{"formula": "indium sesquitelluride", "case": "ultrathin sheet", "xc": "WC", "density of states within about 0.2 eV of the Fermi level [states/eV per atom]": 0.392}
{"formula": "cubic barium titanium oxide", "case": "uniaxial [110] strain of -0.8%", "xc": "r2SCAN", "volume [Å³/atom]": 12.7, "measured": "unstrained BaTiO3 (Pm-3m): volume = 12.86 Å³/atom (diffraction)"}
{"formula": "hafnium dioxide", "sg": "P42/nmc", "case": "at p = 9 GPa", "xc": "PET-OMat-S (machine-learned potential)", "volume [Å³/atom]": 10.7, "measured": "HfO2 (P21/c) at ambient pressure: volume = 11.53 Å³/atom (diffraction)"}
{"formula": "Sn2Ge2Se3Te", "sg": "P4/mmm", "xc": "PET-OMAD-S (machine-learned potential)", "shear modulus (Hill average) [GPa]": 23.63, "Young's modulus (Hill average) [GPa]": 60.77, "elastic constant C11 [GPa]": 132.5, "elastic constant C12 [GPa]": 4.91, "elastic constant C13 [GPa]": 6.76, "elastic constant C33 [GPa]": 123.9}
{"formula": "Zn2MgS3", "sg": "Pmn21", "xc": "PBEsol", "volume [Å³/atom]": 20.3}
{"formula": "Zr2HfN3", "sg": "I4/mmm", "case": "uniaxial [001] strain of -1.6%", "xc": "PBEsol", "volume [Å³/atom]": 11.5}
{"formula": "cobalt metal", "sg": "Im-3m", "xc": "PBE", "magnetic moment [μB/atom]": 1.79, "measured": "saturation moment per atom = 1.41 μB (bcc)"}
{"formula": "indium sesquiselenide", "case": "ultrathin sheet", "xc": "PBEsol", "electron affinity [eV]": 5.76}
{"formula": "Al2Mg3N4", "sg": "C2/c", "xc": "LDA", "electron effective mass [m_e]": 0.28}
{"formula": "Cs2Se5", "sg": "P212121", "xc": "PBEsol+D3(BJ)", "remark": "doubtful: it includes the strain energy of another functional's geometry", "formation energy [eV/atom]": -0.54}
{"formula": "Mo3HfN4", "sg": "Cmmm", "xc": "vdW-DF-C09", "volume [Å³/atom]": 10.4}
{"formula": "LiAgH2O2", "sg": "Pm", "xc": "PBE", "remark": "doubtful: it includes the strain energy of another functional's geometry", "formation energy [eV/atom]": -0.92}
{"formula": "gamma-lithium metaaluminate", "case": "(001)-plane biaxial strain: +1.6%", "xc": "LDA", "mean electronic relative permittivity": 2.772, "long-wavelength refractive index (mean over directions)": 1.665, "birefringence (extraordinary less ordinary index)": -0.023, "measured": "unstrained LiAlO2 (γ, P41212): refractive index = 1.6014 (single crystal, at 633 nm, along c)"}
{"formula": "ZnMgO2", "sg": "R-3m", "case": "uniaxial ε_[0001] = -3%, ε⊥ = 0", "xc": "PBEsol", "energy relative to the unstrained cell [meV/atom]": 9.125, "uniaxial stress, positive in tension [GPa]": -9.961}
{"formula": "Bi2Sb2SeTe5", "sg": "R3m", "case": "(0001)-plane biaxial strain: -0.75%", "xc": "MACE-MPA-0+D3(BJ) (machine-learned potential)", "energy relative to the unstrained cell [meV/atom]": 0.638, "mean in-plane stress, positive in tension [GPa]": -0.434}
{"formula": "MoW", "sg": "R-3m", "xc": "PBEsol", "volume [Å³/atom]": 15.9}
{"formula": "sodium magnesium trifluoride", "sg": "Pnma", "xc": "PBEsol", "electron effective mass [m_e]": 0.54}
{"formula": "PdCo5", "sg": "R32", "case": "uniaxial ε_[1-100] = -3%, ε⊥ = 0", "xc": "BLYP", "magnetic moment [μB/atom]": 1.41}
{"formula": "B1 zinc monoselenide", "xc": "PBEsol", "volume [Å³/atom]": 18.4, "measured": "ZnSe (F-43m): volume = 22.55 Å³/atom (diffraction)"}
{"formula": "B2NAs", "sg": "P-6m2", "xc": "rev-vdW-DF2", "volume [Å³/atom]": 14.6}
{"formula": "Ge7C", "sg": "P3m1", "xc": "SCAN", "remark": "doubtful", "density of states within about 0.2 eV of the Fermi level [states/eV per atom]": 0.066}
{"formula": "CdCl2", "sg": "R-3m", "case": "-1.5% biaxial strain in the (0001) plane", "xc": "PET-OMat-S+D3(BJ) (machine-learned potential)", "lowest optical phonon at the zone centre (negative if imaginary) [cm⁻¹]": 124.6}
{"formula": "lead nickel vanadate", "sg": "R-3", "xc": "r2SCAN", "largest spin moment on one atom [μB]": 1.630}
{"formula": "silver(I) sulfide", "sg": "Cmcm", "case": "uniaxial [100] strain of -1.5%", "xc": "PBEsol", "longest distance from Ag to its first shell of neighbours [Å]": 2.622, "mean transverse strain [%]": 1.489}